Benchmark for Li2Ti2(PO4)3 (Pbcn)

Volume. Calculations give 11.87 Å³/atom with r²SCAN+U. Experiment gives 11.79 Å³/atom (290 K, diffraction).